Simulation summary

BiSn3Ti12 [Pmmm, orthorhombic], 119Sn Mössbauer spectrum | r2SCAN meta-GGA | site-averaged isomer shift δ_IS (CaSnO3 or SnO2 reference): 1.47 mm/s
K2S2O8 [P-1, triclinic] | r2SCAN meta-GGA | average partial charge on potassium by Bader partitioning: 0.91 e | average partial charge on sulfur by Bader partitioning: 3.96 e | average partial charge on oxygen by Bader partitioning: -1.22 e
WHfCaO6 [P-31c, trigonal] | r2SCAN meta-GGA | n(Hf 5d) per atom summed over filled states: 1.7 | centre of gravity of the occupied Hf 5d states with respect to the top of the valence band: -2.95 eV | n(W 5d) per atom summed over filled states: 3.0 | centre of gravity of the occupied W 5d states with respect to the top of the valence band: -4.03 eV | n(O 2p) per atom summed over filled states: 4.9 | centre of gravity of the occupied O 2p states with respect to the top of the valence band: -1.92 eV
RhH2F6 [C2/c] | r2SCAN+rVV10 | first-neighbor distance r(H–F): 0.94 Å | first-neighbor distance r(Rh–F): 1.83 Å
AcFeO3 [Imma] | r2SCAN+U | first-neighbor distance r(Fe–O): 2.01 Å | first-neighbor distance r(Ac–O): 2.55 Å
Pd2Ba3 [R-3, rhombohedral] | r2SCAN meta-GGA | n(Ba 5p) per atom summed over filled states: 6.0 | normalized first moment of the occupied Ba 5p projected density of states about E_F: -14.19 eV | n(Pd 4d) per atom summed over filled states: 9.7 | normalized first moment of the occupied Pd 4d projected density of states about E_F: -2.64 eV
Ta3W4Cr [P4/mmm] | r2SCAN meta-GGA | G: 98.6 GPa | elastic modulus (E): 263 GPa | Poisson's ratio σ: 0.34 | mass density: 17.2 g/cc | B: 266 GPa | A^U: 0.13
NaLiPd2F6 [R3] | r2SCAN shifted to the HSE06 gap | n(E ⊥ c) at 589 nm: 1.79 | index of refraction along c at a wavelength of 589 nm: 1.83
Rb5PuO4 [P-1] | r2SCAN+rVV10 shifted to the HSE06 gap | calculated absorption onset relative to the band gap: 0.30 eV | energy at which direct absorption first reaches 10 per micrometre: 0.87 eV | absorption coefficient at 589 nm from direct transitions: 5.7 per μm | ideal solar cell efficiency for a 0.5 μm thick absorber with direct absorption only: 1.9 %
Al2Ca5Ge2N8 [Pbcn, orthorhombic] | r2SCAN meta-GGA | magnitude of C_Q(Ge): 52.6 MHz | maximum germanium nuclear quadrupole resonance (NQR) frequency: 8.34 MHz
CsRbCl2O6 [C2/c, monoclinic] | r2SCAN meta-GGA | volume per atom: 21.2 A^3/atom
K2Co3(SO4)3(OH)2·2H2O [Cmc21, orthorhombic] | r2SCAN+U | hole effective mass along [001]: 13 m_0 | hole effective mass along the b axis: 40 m_0
AlAu6Ba [R-3m, rhombohedral] | r2SCAN meta-GGA | maximum ρλ over the transport axes: 81.2 ×10⁻¹⁶ Ω m²
Sn2In6Sr [P-3m1, trigonal] | r2SCAN meta-GGA | G: 11.0 GPa | elastic modulus (E): 30.2 GPa | Poisson's ratio σ: 0.37 | mass density: 6.76 g/cc | B: 38.8 GPa | A^U: 1.3
Sc7Si2Te2 [Imm2, orthorhombic] | r2SCAN meta-GGA | electric field gradient V_zz at Si: -2.88 ×10²¹ V/m² | quadrupole asymmetry parameter for silicon: 0.32
Sn4AgRh3La2 [P-4m2, tetragonal] | r2SCAN meta-GGA | real part of the relative permittivity at 633 nm: -1.1 | imaginary permittivity ε″ at 633 nm: 12
La2SiO5 [C2/c, monoclinic] | r2SCAN meta-GGA | electric field gradient V_zz at Si: -1.17 ×10²¹ V/m² | quadrupole asymmetry parameter for silicon: 0.80
IrNiTiMg [F-43m, cubic] | r2SCAN meta-GGA | plasma energy ħω_p: 4.51 eV | square root of the mean-square Fermi velocity: 4.17 ×10⁵ m/s | product of electrical resistivity ρ and carrier mean free path λ: 10.7 ×10⁻¹⁶ Ω m² | degree of spin polarization of the current: 21 %
Tl4CeY3Se8 [R-3m] | r2SCAN+rVV10 | n(Y 4d) per atom summed over filled states: 1.7 | n(Se 4p) per atom summed over filled states: 4.6 | centre of gravity of the occupied Se 4p states with respect to the top of the valence band: -3.02 eV
AlIn4La15 [P4/mmm, tetragonal] | r2SCAN meta-GGA | DOS at the Fermi level: 1.27 per eV per atom
PbTl3Cs2 [C2/c, monoclinic] | r2SCAN meta-GGA | first-neighbor distance r(Tl–Pb): 3.20 Å | shortest Tl–Tl distance: 3.23 Å | first-neighbor distance r(Cs–Tl): 3.93 Å
Al3Hf3C [Fd-3m, cubic] | r2SCAN meta-GGA | G: 90.3 GPa | elastic modulus (E): 224 GPa | Poisson's ratio σ: 0.24 | mass density: 9.10 g/cc | B: 144 GPa | A^U: 0.02
MgTe [Pm-3n, cubic] | r2SCAN+rVV10 | enthalpy of formation: -0.89 eV per atom; vs observed: MgTe (P63mc): formation enthalpy -208 kJ/mol (powder, tabulated experimental enthalpy)
Cu2Li3Ge2 [R-3m, rhombohedral] | r2SCAN meta-GGA | n(Cu 3d) per atom summed over filled states: 9.7 | normalized first moment of the occupied Cu 3d projected density of states about E_F: -3.49 eV | n(Ge 4s) per atom summed over filled states: 1.6 | normalized first moment of the occupied Ge 4s projected density of states about E_F: -8.72 eV | n(Ge 4p) per atom summed over filled states: 3.6 | normalized first moment of the occupied Ge 4p projected density of states about E_F: -3.00 eV